Co2Ni2Mo3Ta in Fmm2, No. 42 | PET-OMat-S (machine-learned potential) | atomic volume: 13.3 A^3/atom
InBPSb in P3m1, No. 156 | PBEsol | atomic volume: 21.5 A^3/atom
4H-SnS2, under 6 GPa pressure | MACE-MPA-0+D3(BJ) (machine-learned potential) | atomic volume: 20.0 A^3/atom
Tl4Bi3Sb in I4/mmm | PBEsol | atomic volume: 29.6 A^3/atom
elpasolite YKRb2F6 in Fm-3m, No. 225 | r²SCAN | atomic volume: 20.2 A^3/atom
ZnRb2H4 in I4/mmm, No. 139 | r²SCAN | atomic volume: 16.1 A^3/atom
Sr2ZnF6 in I4/mmm | r²SCAN | atomic volume: 13.7 A^3/atom
K2BaIrO5 in Immm, -0.5% biaxial strain in the (001) plane | SG4 | atomic volume: 15.5 A^3/atom
chalcopyrite MgSiAs2 in I-42d, No. 122 | mBEEF | atomic volume: 23.3 A^3/atom
PbTe in Cmcm, No. 63 | GFN1-xTB (tight binding) | atomic volume: 30.2 A^3/atom [experimental value: PbTe (Fm-3m): volume = 29.18 Å³/atom (diffraction)]
ordered Si0.5Sn0.5 in P3m1, No. 156 | r²SCAN+rVV10 | atomic volume: 26.9 A^3/atom
Bi4InSe7 in P-3m1, No. 164 | rVV10 | atomic volume: 29.4 A^3/atom